| Compound | Symmetry | Case | Theory | Remark | Result | expt. |
|---|---|---|---|---|---|---|
| Pt2Pd2Sn | C2/m | (110) surface, 10.2 Å film | r²SCAN+SOC | - | theoretical band gap 0.00 eV | - |
| vacancy-ordered double perovskite Cs2TeBr6 | Fm-3m | neutral Te vacancy, 36-atom cell | DFT-r2SCAN | - | theoretical widest gap near the Fermi level 1.404 eV; theoretical gap between filled and empty levels 1.404 eV | undoped Cs2TeBr6 (Fm-3m): optical gap 1.9 eV (powder, absorption edge) |
| HfTiMoCo | F-43m | - | DFT-r2SCAN | - | volume 15.4 Å³/atom | - |
| Sc₃IrO₆ | No. 148 | calcium incorporated on the scandium sublattice, 1 in 12 | DD-r²SCANH | - | theoretical widest gap near the Fermi level 2.526 eV; theoretical gap between filled and empty levels 1.437 eV; net spin moment of the cell 1 μB; largest spin moment on one atom 0.587 μB | - |
| KMgSbCl₆(112̄0) surface | No. 149 | 6.7 Å film | DFT-r2SCAN | - | ionization energy 7.49 eV | - |
| GeSi₅C₆ | No. 8 | aluminum incorporated on the silicon sublattice (site 4 of 5), 6.67% Al | r²SCAN+D3(BJ) | - | density of states within about 0.4 eV of the Fermi level 0.060 states/eV per atom | - |
| Mg₂BeS₂Se | No. 107 | - | PET-OMat-S+D3(BJ) (machine-learned potential) | - | volume 16.5 Å³/atom | - |
| La2ScGe2 | P4/mbm | (100) surface, 11.2 Å film | DFT-r2SCAN | - | density of states within about 0.2 eV of the Fermi level 0.842 states/eV per atom | - |
| Pb₅CdS₃Se₃ | No. 25 | neutral cadmium interstitial, 24-atom cell, from the pure elements | DFT (LDA) | doubtful: it includes the strain energy of another functional's geometry | defect formation energy 0.91 eV | - |
| Pb₃CdS₂Se₂(101̄0) surface | No. 166 | 6.0 Å film | r²SCAN+rVV10 | - | ionization energy 4.97 eV | - |
| Mg₄Co(001) surface | No. 15 | 7.8 Å film | PBEsol+DMFT | - | theoretical band gap 0.00 eV | - |
| NaAlSi | P4/nmm | Zn substituting for Si, 1 in 8 | MACE-MPA-0 (machine-learned potential) | - | substitution energy 0.46 eV | - |
| Ba₃SrSn₂Te₆ | No. 1 | - | SOGGA | doubtful | mean electron mass 0.29 m_e | - |
| Ru₄Ir(101̄1) surface | No. 166 | 4.6 Å film | PET-MAD-S 1.6 (machine-learned potential) | - | surface energy 2.93 J/m2 | - |
| hexagonal perovskite BaNiO₃ | - | - | LDA+U | - | theoretical widest gap near the Fermi level 1.503 eV; theoretical gap between filled and empty levels 1.503 eV | - |
| Ta2N | P-31m | - | DFT-PBEsol | - | density of states within about 0.2 eV of the Fermi level 0.334 states/eV per atom | - |
| La5InSe4 | I4/m | - | BEEF-vdW | - | density of states within about 0.2 eV of the Fermi level 0.553 states/eV per atom | - |
| SrTa₄O₁₁ | No. 182 | yttrium incorporated on the tantalum sublattice (site 1 of 2), 1 in 8 | DFT-r2SCAN | - | net spin moment of the cell 2 μB; largest spin moment on one atom 0.667 μB | - |
| FeNi₅(110) surface | No. 123 | 6.9 Å film | DFT-HSE06 | - | net moment 1.25 μB/atom | - |
| benitoite-type BaSi₄O₉ | - | boron incorporated on the silicon sublattice (6-fold site), 1 in 8 | DFT-r2SCAN | - | net spin moment of the cell 0.999 μB; largest spin moment on one atom 0.573 μB | - |
| BaGdAuSe₃ | No. 63 | neutral vacancy on the gold sublattice, 36-atom cell | DFT-PBEsol | doubtful | net spin moment of the cell 41.25 μB; largest spin moment on one atom 6.912 μB | - |
| BaAuSn(112̄0) surface | No. 187 | 7.3 Å film | SG4 | doubtful: it includes the strain energy of another functional's geometry | surface energy 0.76 J/m2 | - |
| InGa2Te2Se | Cm | - | r²SCAN+D3(BJ) | - | mean electron mass 0.22 m_e | - |
| V₁₁Pt | No. 71 | - | DFT-HSE06 | doubtful: it includes the strain energy of another functional's geometry | energy of formation -0.22 eV/atom | - |
| K₂Ag₂ZrTe₄ | No. 21 | - | SCAN+rVV10 | - | theoretical band gap 1.41 eV | - |
| Mg8LaAg4 | I4/mmm | - | r²SCAN+rVV10 | - | energy of formation -0.17 eV/atom | - |
| SrPdAg₄ | No. 216 | - | SCAN+rVV10 | - | density of states within about 0.4 eV of the Fermi level 0.283 states/eV per atom | - |
| MgLaPd₄In₂ | No. 166 | lead incorporated on the magnesium sublattice, 1 in 4 | DFT-HSE06 | - | density of states within about 0.4 eV of the Fermi level 0.410 states/eV per atom | - |
| NiAs-type MgTe | P63/mmc | Ge substituting for Te, 2.78% Ge | DFT-r2SCAN | - | net spin moment of the cell 2 μB | - |
| MnAsSe₄ | No. 2 | - | HSE12s | - | theoretical band gap 0.00 eV | - |
| Rh₂Zn₄GeSi(112̄0) surface | No. 187 | 4.1 Å film | DFT-r2SCAN | - | surface energy 1.40 J/m2 | - |
| CaHfIr | No. 129 | - | DFT-r2SCAN | - | density of states within about 0.4 eV of the Fermi level 0.867 states/eV per atom | - |